Simulation summary

Formula; Space group; lab value; Theory; Remark; Result
BaSrSnS4; Ama2; -; HISS; -; "direction-averaged hole mass mh (harmonic mean) 0.746 mₑ; E_mix (ref. Sr2SnS4 and Ba2SnS4, both Ama2) -3.810 meV per atom"
ordered KCl0.2I0.8; Immm, #71; -; MGGAC; -; direction-averaged hole mass mh (harmonic mean) 1.472 mₑ
CuCsFr3Br3; Amm2, #38; -; DFT (PBEsol); -; "direction-averaged hole mass mh (harmonic mean) 1.560 mₑ; Voigt–Reuss–Hill shear modulus 4.96 GPa; Hill-averaged Young's modulus 12.92 GPa; largest normal-mode wavenumber at the simulation cell's Brillouin-zone center 80.69 cm⁻¹; E_mix (ref. Fr4CuBr3 and Cs4CuBr3, both Cmmm) 1.050 meV per atom; Hill-averaged Poisson ratio 0.302"
SiTeS; Ima2, #46; -; rVV10; -; "direction-averaged hole mass mh (harmonic mean) 0.864 mₑ; largest normal-mode wavenumber at the simulation cell's Brillouin-zone center 520.2 cm⁻¹"
Cd3Zn3SeTe5; P3m1, #156; -; r2SCAN meta-GGA; -; direction-averaged hole mass mh (harmonic mean) 0.289 mₑ
GaIn2K3O6; C2/m, #12; -; DFT (PBEsol); doubtful; direction-averaged hole mass mh (harmonic mean) 1.689 mₑ
AlCd2NaSe3S; Cm, #8; -; r²SCAN+rVV10; doubtful; direction-averaged hole mass mh (harmonic mean) 0.710 mₑ
Sn2BaTe3; P-3m1, #164; -; revTPSS; -; direction-averaged hole mass mh (harmonic mean) 0.222 mₑ
ZnP2; Pna2_1, #33; "ZnP2 (P21/c): hole mass = 4.27 m_e (along a, exciton reflectivity and transmission spectra); ZnP2 (P41212): shear modulus = 39.3 GPa (single crystal, ultrasonic velocities)"; DFT (PBEsol); -; "direction-averaged hole mass mh (harmonic mean) 0.385 mₑ; Voigt–Reuss–Hill shear modulus 44.85 GPa; Hill-averaged Young's modulus 112.8 GPa; Hill-averaged Poisson ratio 0.258; polycrystalline longitudinal elastic wave velocity vl 6.140 km s⁻¹"
Pd2RbCs3Te3Se; P1, #1; -; r2SCAN meta-GGA; -; "direction-averaged hole mass mh (harmonic mean) 1.157 mₑ; largest normal-mode wavenumber at the simulation cell's Brillouin-zone center 198.5 cm⁻¹; E_mix (ref. Cs3RbPd2Te4 and Cs3RbPd2Se4, both C2) 8.163 meV per atom"
MnPbF6; R-3m, #166; -; N12; doubtful; direction-averaged hole mass mh (harmonic mean) 3.569 mₑ
CuYOS; R-3m, #166; -; r2SCAN meta-GGA; -; direction-averaged hole mass mh (harmonic mean) 0.855 mₑ
Sr2SH2; I4/mmm, #139; -; LMBJ; doubtful; direction-averaged hole mass mh (harmonic mean) 1.425 mₑ
Ga2CaP2O7; R32, #155; -; r²SCAN+rVV10; -; direction-averaged hole mass mh (harmonic mean) 1.750 mₑ
MgPbSeS; I41md; -; TASK; -; direction-averaged hole mass mh (harmonic mean) 0.269 mₑ
BiYO4; C2/c, #15; -; DFT-LDA; -; direction-averaged hole mass mh (harmonic mean) 2.867 mₑ
Y2S2Te; P-3m1, #164; -; r2SCAN meta-GGA; -; direction-averaged hole mass mh (harmonic mean) 0.410 mₑ
Ba2CaAl2As4; C2/m; -; r2SCAN meta-GGA; -; "direction-averaged hole mass mh (harmonic mean) 0.704 mₑ; Voigt–Reuss–Hill shear modulus 27.44 GPa; Hill-averaged Young's modulus 68.49 GPa; Hill-averaged Poisson ratio 0.248; polycrystalline longitudinal elastic wave velocity vl 4.245 km s⁻¹"
BaCsCO3F; P-6m2, #187; -; SCAN+rVV10; doubtful; direction-averaged hole mass mh (harmonic mean) 5.040 mₑ
YAl3O6; R-3; -; TASK; -; direction-averaged hole mass mh (harmonic mean) 1.477 mₑ
Bi2RbNaS4; C2, #5; -; optB86b-vdW; -; direction-averaged hole mass mh (harmonic mean) 1.667 mₑ
Lu2Sc2N2O3; Cm; -; r2SCAN meta-GGA; doubtful; direction-averaged hole mass mh (harmonic mean) 2.789 mₑ
NaSbTe2; R3m; -; DFT (PBEsol); -; "direction-averaged hole mass mh (harmonic mean) 0.495 mₑ; Voigt–Reuss–Hill shear modulus 14.12 GPa; Hill-averaged Young's modulus 36.85 GPa; second-order elastic constant C11 56.82 GPa; second-order elastic constant C12 21.16 GPa"
Cd2MgSSe2; P3m1, #156; -; LAK; -; direction-averaged hole mass mh (harmonic mean) 0.643 mₑ